Calculated properties

Calculations on Na2Ca2SbBi [P4mm] with PBEsol+D3(BJ) yield a cell volume per atom of 32.3 Å³ per atom.

Calculations on KSe [P6₃/mmc] with HSE06 yield a cell volume per atom of 34.9 Å³ per atom.

Calculations on Ca₂YLuCo₄Ge₄ [C2/m] with N12 yield a cell volume per atom of 17.5 Å³ per atom.

In the lab, LaC2 (I4/mmm) shows a volume of 16.95 Å³/atom (diffraction). Calculations on LaC2 [Fmmm] with PBEsol yield a cell volume per atom of 16.5 Å³ per atom.